Task: estimate the PET-OMAD-S (machine-learned potential) result for WC-type TaC in P-6m2.
Answer: cell volume per atom 11.3 Å³ per atom
When TaC (Fm-3m) is measured, the volume is 11.04 Å³/atom (diffraction).

Task: estimate the GFN1-xTB (tight binding) result for tetragonal Ti₈N₅ in P-4m2.
Answer: cell volume per atom 11.3 Å³ per atom

Q: What does rigid-ion Morse (force field) give for orthorhombic SnGeSi₂O₈ in Pmmm?
A: The cell volume per atom is 9.5 Å³ per atom.

Q: What does PET-MAD-S 1.6 (machine-learned potential) give for monoclinic Ga₂AlN₃ in Cm (+1.5% strain applied along the [100] axis)?
A: The cell volume per atom is 11.1 Å³ per atom.

Task: estimate the PBE result for LaPt2GeSi in Pmm2 (+1.5% biaxial strain in the (100) plane).
Answer: cell volume per atom 19.7 Å³ per atom

Q: What does PET-OMat-S (machine-learned potential) give for Cu2Cd in P63/mmc?
A: The cell volume per atom is 14.8 Å³ per atom.

Task: estimate the PBEsol result for rhombohedral SnTiN₂ in R-3m.
Answer: cell volume per atom 12.0 Å³ per atom

Task: estimate the PBE result for rhombohedral TaNb₃N₄ in R-3m (P = 4 GPa).
Answer: cell volume per atom 10.7 Å³ per atom

Task: estimate the MACE-MPA-0 (machine-learned potential) result for tetragonal RuCo₂PtSi₈ in P4/mmm.
Answer: cell volume per atom 14.2 Å³ per atom

Task: estimate the PBE result for GeSi2N4 in Cc (-0.8% uniaxial strain along [100]).
Answer: cell volume per atom 10.3 Å³ per atom

Q: What does PET-MAD-S 1.6 (machine-learned potential) give for hexagonal TaNbN₂ in P-6m2 ((11-20)-plane biaxial strain: +2%)?
A: The cell volume per atom is 11.0 Å³ per atom.

Q: What does SevenNet-l3i5 (machine-learned potential) give for tetragonal Ba₂ZrPbO₆ in P4/mmm?
A: The cell volume per atom is 15.9 Å³ per atom.